{"compound": "ZnCuS2", "space_group": "P3m1, No. 156", "system": "neutral Li interstitial (Li_{i}), in-plane strain: +2% biaxial, plane: (0001), cell size: 36 atoms, μi = μi(pure element)", "method": "PET-MAD-S 1.6 (machine-learned potential)", "ΔEf [eV]": -2.2}
{"compound": "Mg4S3Te", "space_group": "Pm, No. 6", "method": "GGA-PBEsol", "volume [Å³/atom]": 25}
{"compound": "AlInN2", "space_group": "Pmn2_1, No. 31", "system": "neutral Al-on-In antisite (Al_{In}), pure-element reservoirs, 32-atom supercell", "method": "GGA-PBE", "ΔEf [eV]": -3.0}
{"compound": "In6Te3SeS2", "system": "ultrathin sheet", "method": "PBE0@PBE", "remark": "doubtful", "VBM depth below vacuum [eV]": 6.4}
{"compound": "Zr3Si", "space_group": "P4_2/n, No. 86", "system": "(110) facet, 7.7 Å thin film", "method": "GGA-PBEsol", "surface energy γ [J/m^2]": 1.9}
{"compound": "AgCs2SbCl6", "space_group": "I4/mmm, No. 139", "system": "Br dopant on a Cl site (Br_{Cl}), 1 out of 18", "method": "GGA-PBEsol", "lattice parameter a [Å]": 7.471, "unit-cell edge length c [Å]": 10.65, "mean dopant-site bond length (CN = 2) [Å]": 2.752, "relative variation of the volume per atom [%]": 0.795}
{"compound": "HfGeSi4N8", "space_group": "Pm, No. 6", "method": "GFN1-xTB (tight binding)", "volume [Å³/atom]": 12}
{"compound": "Bi2Te3", "space_group": "R-3m, No. 166", "system": "ultrathin sheet, 2 monolayers", "method": "PBEsol0", "electron affinity (EA) [eV]": 4.2, "lab value": "Bi2Te3 (R-3m): electron affinity 5.2 eV"}
{"compound": "TiSSe", "space_group": "P3m1, No. 156", "system": "ultrathin sheet, 1 monolayer", "method": "optB88-vdW", "remark": "doubtful: it includes the strain energy of another functional's geometry", "ΔEf [eV/atom]": -1.3}
{"compound": "Co2Fe3", "space_group": "Fmmm, No. 69", "system": "(010) facet, 6.0 Å thin film", "method": "GGA-PBEsol", "maximum local spin moment [μ_B]": 2.783}
{"compound": "1T-PdTe2", "system": "neutral Pd self-interstitial (Pd_{i}), supercell of 27 atoms, under tellurium-rich conditions", "method": "GGA-PBEsol", "ΔEf [eV]": 1.3}
{"compound": "NbTaC2", "space_group": "P-6m2, No. 187", "system": "B dopant on a C site (B_{C}) (next to 6 Ta), 1 out of 16", "method": "SevenNet-0 (machine-learned potential)", "substitutional energy [eV]": -0.1}
{"compound": "Co4Fe", "space_group": "I4/mmm, No. 139", "method": "GGA-PBEsol", "volume [Å³/atom]": 11}
{"compound": "ZnMgO2", "space_group": "Pmn2_1, No. 31", "system": "(100) facet, 4.9 Å thin film", "method": "GGA-PBE", "VBM depth below vacuum [eV]": 5.7}
{"compound": "TiZrLi4O6", "space_group": "C2, No. 5", "method": "MACE-MPA-0 (machine-learned potential)", "ΔEf [eV/atom]": -2.8}
{"compound": "In2Pd", "space_group": "I4/mmm, No. 139", "system": "(010) facet, 9.1 Å thin film", "method": "LDA", "workfunction [eV]": 4.6}
{"compound": "TlNi2S2", "space_group": "I4/mmm, No. 139", "system": "(101) facet, 7.1 Å thin film", "method": "r²SCAN", "workfunction [eV]": 4.8}
{"compound": "Mo2S2SeTe", "space_group": "P3m1, No. 156", "system": "I dopant on a Te site (I_{Te}), 1 out of 4", "method": "LDA", "remark": "doubtful: it includes the strain energy of another functional's geometry", "substitutional energy [eV]": 0.7}
{"compound": "Y3LaN4", "space_group": "Pm-3m, No. 221", "method": "r²SCAN", "crystallographic density Dx [g/cm³]": 6.086, "mean nearest-neighbour (NN) spacing [Å]": 2.506, "lattice parameter a [Å]": 5.013, "average bond length from La to its 6 closest atoms [Å]": 2.506, "average bond length from Y to its 6 closest atoms [Å]": 2.506}
{"compound": "WHfO4", "space_group": "Pmn2_1, No. 31", "method": "PET-MAD-S 1.6 (machine-learned potential)", "volume [Å³/atom]": 12}
{"compound": "GaNO4", "space_group": "I-4, No. 82", "system": "(100) facet, 4.5 Å thin film", "method": "GGA-PBEsol", "VBM depth below vacuum [eV]": 7.8}
{"compound": "Co2P", "space_group": "I4/mmm, No. 139", "system": "neutral P vacancy defect (Vac_{P}), (001) biaxial strain ε = +1.5%, 24-atom cell, Co-rich limit", "method": "LDA", "ΔEf [eV]": 4.6}
{"compound": "SrH2", "space_group": "Fm-3m", "system": "(311) surface, 10.6 Å film", "method": "GGA-PBE", "surface energy γ [J/m^2]": 0.7}
{"compound": "VWO4", "space_group": "Cmmm, No. 65", "system": "(100) facet, 6.6 Å thin film", "method": "GGA-PBEsol", "remark": "not the ground state", "surface energy γ [J/m^2]": 0.9}
{"compound": "Ga3In2P5", "space_group": "Imm2, No. 44", "method": "PET-OMAD-S (machine-learned potential)", "ΔEf [eV/atom]": -0.3}
{"compound": "CdGeCl6", "space_group": "R3, No. 146", "system": "ultrathin sheet, 1 monolayer", "method": "HSE06@PBE", "computed minimum direct energy gap [eV]": 3.894}
{"compound": "GeSi3", "space_group": "Amm2, No. 38", "system": "As dopant on a Ge site (As_{Ge}), doped at 1 in 8, biaxially strained by +0.75% in the (11-20) plane", "method": "GGA-PBEsol", "lattice parameter a [Å]": 12.88, "b [Å]": 3.852, "unit-cell edge length c [Å]": 6.756, "mean dopant-site bond length (CN = 4) [Å]": 2.442, "relative variation of the volume per atom [%]": -0.217}
{"compound": "Ti3Se4", "space_group": "P6_3/m, No. 176", "system": "neutral Ti vacancy defect (Vac_{Ti}), supercell of 28 atoms, under selenium-rich conditions", "method": "GGA-PBEsol", "ΔEf [eV]": -0.2}
{"compound": "MgCdS2", "space_group": "P3m1", "system": "(11-20) surface, 12.2 Å film", "method": "GGA-PBE", "remark": "doubtful: it includes the strain energy of another functional's geometry", "surface energy γ [J/m^2]": 0.4}
{"compound": "GaIn3Se4", "space_group": "Cm, No. 8", "system": "ultrathin sheet, 2 monolayers", "method": "CHGNet 0.3.0+D3(BJ) (machine-learned potential)", "cleaving energy [J/m^2]": 0.4}
{"compound": "PdSe", "space_group": "P6_3/mmc, No. 194", "method": "GGA-PBE", "volume [Å³/atom]": 19, "lab value": "PdSe (P42/mbc): volume 19.50 Å³/atom (153 K, diffraction)"}
{"compound": "B20 NiSi", "space_group": "P213", "system": "Ge substituting for Si, 25% Ge", "method": "GGA-PBEsol", "lattice parameter a [Å]": 4.520, "mean dopant-site bond length (CN = 7) [Å]": 2.445, "relative variation of the volume per atom [%]": 3.379}